Compound, Symmetry, Case, Functional, Remark, Magnetic moment per atom [μB per atom], measured
orthorhombic SrCuO2, -, under uniaxial strain of +2% in the [010] direction, PBEsol, -, 0.04, -
Sc2NiAlO6, "R3, No. 146", -, HSE06, -, 0.10, -
CrRh3, "Pm-3m, No. 221", "+2% equibiaxial strain in (001), other strain components zero", PBEsol, -, 0.30, -
Sr2IrInO6, "C2/m, No. 12", (001) plane strained biaxially by +1.5%, r2SCAN, -, 0.20, -
NiSeO3, "Pnma, No. 62", -, r2SCAN+rVV10, not the ground state, 0.40, -
Ca2Co2NiGe2, Pmma, -, PBE, -, 0.04, -
FeIr2, Fmmm, -, WC, -, 0.00, -
Ta3Nb2CrC6, "P3m1, No. 156", "-4.5% strain along [1-100], no Poisson relaxation", LDA, -, 0.10, -
perovskite-type Mn4C, -, under uniaxial strain of +1.2% in the [001] direction, LDA, doubtful, 0.05, -
Ta6Co5Cu, "Immm, No. 71", -, PBEsol, -, 0.68, -
Co2Pt3Ni2, "Cm, No. 8", -, optPBE-vdW, -, 0.83, -
CrI3, "Pm-3m, No. 221", -, HSE06, -, 0.75, "CrI3 (BiI3 type, R-3): saturation moment per atom = 0.775 μB"
Sc2MnAlO6, R3, -, r2SCAN, -, 0.40, -
CoPt3, "P4/mmm, No. 123", -, OFR2, -, 0.70, Co0.25Pt0.75 (Pm-3m): saturation moment per atom = 0.61 μB
Hf6ZrTiP2, "P4/mmm, No. 123", -, r2SCAN, -, 0.19, -
EuSrTi2O6, "I-42m, No. 121", at p = 6 GPa, mBEEF, -, 0.70, -